DFT results

Crystal & Space group & System & expt. & Functional & Remark & Result \\
\hline
ordered AlTe$_{0.5}$Se$_{0.25}$S$_{0.25}$ & P3m1, trigonal & -1.6% biaxial strain in the (0001) plane & - & PBE+D3(BJ) & - & strain perpendicular to the (0001) plane 1.060 % \\
Sc3Zn2CdGa3O12 & Cm & -1% uniaxial strain along [010] & - & PET-OMAD-S (machine-learned potential) & - & strain energy per atom 0.590 meV/atom; tension-positive uniaxial stress -1.641 GPa \\
černýite (CdCu$_{2}$S$_{4}$Sn) & - & using the Cu$_{2}$ZnSnS$_{4}$ cell parameters & unstrained CdCu2S4Sn (tetragonal, I-42m): band gap 1.4 eV & LDA+U & - & calculated band gap 0.65 eV \\
Ga$_{2}$SSe & - & freestanding sheet, +1% equibiaxial in-plane strain & - & DFT-PBE & doubtful & electron affinity 4.04 eV \\
1T-TiS2 & P-3m1 & +2% biaxial strain in the (0001) plane & unstrained TiS2 (P-3m1): volume 19.14 Å³/atom (diffraction) & DFT (LDA) & - & volume 17.8 Å3/atom \\
Nb$_{3}$TiC$_{2}$ (niobium titanium carbide) & Cm, no. 8 & - & - & PET-OMat-S (machine-learned potential) & - & volume 14.0 Å3/atom \\
Co$_{3}$Ag intermetallic & Pmmm, no. 47 & - & - & DFT-PBEsol & - & volume 12.1 Å3/atom \\
InAlPSb & R3m & - & - & DFT-PBEsol & - & mass density 4.495 g/cm^3; mean nearest-neighbour distance 2.486 Å; lattice constant a 4.262 Å; cell parameter along the c axis 20.75 Å; average distance from the Al site to the atoms in its nearest-neighbour shell 2.360 Å \\
Pb$_{3}$SSe$_{2}$ & Immm, no. 71 & +1.2% equibiaxial strain in (001) & - & DFT-PBE & - & strain energy per atom 2.346 meV/atom; average in-plane normal stress (+ tensile, − compressive) 1.058 GPa \\
TlInP$_{2}$ (thallium indium phosphide) & R3m, no. 160 & - & - & DFT-r2SCAN & - & volume 26.7 Å3/atom \\
hexagonal TeZn & P6$_{3}$mc, no. 186 & - & TeZn (zinc blende, F-43m): highest zone-centre phonon 177 cm⁻¹ (single crystal, 300 K, off-resonance Raman) & DFT-PBE & without LO-TO splitting & maximum zone-center phonon frequency (no LO-TO splitting) 171 cm-1 \\
CdO & F-43m & - & - & DFT-PBE & - & Hill shear modulus 18.70 GPa; VRH-averaged elastic modulus E 52.56 GPa; total energy with respect to the NaCl-type structure 15.82 meV/atom; Hill-averaged Poisson ratio 0.405; isotropic aggregate V$_{P}$ 4.340 km s⁻¹; speed of sound (shear waves, polycrystal) 1.733 km s⁻¹ \\